SCAN run on SnGe in P63mc finished: minimum optical phonon frequency ω_min at the Γ point (imaginary modes negative) = 41.81 cm⁻¹
PBEsol run on NaBaCeSbO6 in F-43m finished: mean atomic volume = 14.8 A^3/atom
PET-MAD-S 1.6+D3(BJ) (machine-learned potential) run on tetragonal HfSi4C5 in I-4m2 finished: minimum optical phonon frequency ω_min at the Γ point (imaginary modes negative) = 106.3 cm⁻¹
LDA run on trigonal ZnCdMgO3 in P3m1, ε_biax = +1% in the (11-20) plane finished: mean atomic volume = 10.6 A^3/atom
PBE+D3(BJ) run on monoclinic NbBiI8 in C2/m finished: minimum optical phonon frequency ω_min at the Γ point (imaginary modes negative) = 28.26 cm⁻¹
PBEsol+D3(BJ) run on Zn4TeSe3 in P-43m finished: formation energy per atom = -0.52 eV per atom
PBE0 run on orthorhombic SnCsClI2 in Pmmm, ε_biax = +1% in the (001) plane finished: calculated VBM–CBM gap = 2.83 eV
PBE run on beta-germanium nitride, starting from the P63 structure (remark: without LO-TO splitting) finished: highest optical phonon frequency at Γ = 868 cm⁻¹ [experiment: Ge3N4 (Fd-3m): highest zone-centre phonon = 854 cm⁻¹ (polycrystal, Raman)]
revTPSS run on tetragonal NiCo2Fe in P4/mmm, ε_biax = +1% in the (100) plane finished: magnetic moment per atom = 1.64 μB per atom
MACE-MPA-0 (machine-learned potential) run on cubic indium suboxide in Pn-3m finished: formation energy per atom = -0.54 eV per atom
LDA run on PbSi7C5Ge3 in Pm (remark: doubtful: it includes the strain energy of another functional's geometry) finished: formation energy per atom = 0.26 eV per atom
SevenNet-0 (machine-learned potential) run on CsCl-type ZnLa finished: polycrystalline shear modulus in the Voigt-Reuss-Hill approximation = 13.51 GPa, Young's modulus (Voigt–Reuss–Hill average) = 37.19 GPa, C11 = 64.75 GPa, C12 = 43.03 GPa, C44 = 15.62 GPa, νH = 0.377